DFT results

Ti2MoGe6 (C222); r2SCAN; bulk modulus K: 141 GPa
MoPSb (#36); LDA; DOS within ~0.2 eV of E_F: 0.233 states/eV per atom
Ni2AuCuSn4 (#149); PBEsol; volume per atom: 18 Å³ per atom
pyrite-type GeN2, -3% uniaxial strain along [111], other dimensions held; r2SCAN; onset of the high-absorption region (α ≥ 10/μm): 4.307 eV; spectral reflectance at 589 nm: 19.56 %; refractive index at 589 nm: 2.586; extinction coefficient at 589 nm: 0.000; refractive index at 193 nm: 3.430; extinction coefficient at 193 nm: 1.145
AgCu4S4 (P-3m1); r2SCAN; theoretical band gap: 0.0 eV
Cd3ZnS2Te2 (Pm); MACE-MPA-0 (machine-learned potential); arithmetic mean of the Voigt and Reuss shear moduli: 15.57 GPa; E_VRH: 41.74 GPa; VRH Poisson's ratio: 0.340; longitudinal sound speed in the polycrystalline material: 3.561 km s⁻¹; v_t (polycrystal): 1.753 km s⁻¹; Debye temperature Θ_D from the average sound velocity: 189.5 K
LuFeSi (#62); MS2 (remark: doubtful: it includes the strain energy of another functional's geometry); formation energy per atom: -0.5 eV/atom
C10H8N2 (#14), at 4.5 GPa; BEEF-vdW; volume per atom: 9 Å³ per atom [lab value: C10H8N2 (P21/c) at ambient pressure: volume = 10.67 Å³/atom (100 K, diffraction)]
MnPt2Ni5 (Cmmm); vdW-DF-C09 (remark: doubtful: it includes the strain energy of another functional's geometry); formation energy per atom: -0.1 eV/atom
tetradymite (Bi2Te2S) (#166), +2.25% shear strain between [1-100] and [0001]; HSE06+D3; theoretical band gap: 0.7 eV [lab value: unstrained Bi2Te2S (R-3m): band gap = 0.22 eV (polycrystal, from the Seebeck coefficient against temperature)]
Cu3IrGa8 (#221); PET-OMat-S (machine-learned potential) (remark: without LO-TO splitting); highest phonon wavenumber at q = 0 (without LO–TO splitting): 205 cm⁻¹
Ca7In3O2 (#65), at 1.5 GPa; SCAN+rVV10; DOS within ~0.4 eV of E_F: 0.306 states/eV per atom
hexagonal Mn3Ge (#194), +1.5% uniaxial strain along [0001]; LAK; net magnetic moment μ: 2.7 μB/atom [lab value: unstrained Mn3Ge (D0_22, I4/mmm): saturation moment per atom = 0.23 μB (298 K, composition Mn3.4Ge)]
TaIrCoZn (#216); PET-OMat-S (machine-learned potential); formation energy per atom: -0.4 eV/atom
Ag2In4BiSbTe4 (#21); PBE0; volume per atom: 35 Å³ per atom
Au2SiSe3 (Cmc21); PBEsol; direction-averaged hole mass m_h (harmonic mean): 0.743 m0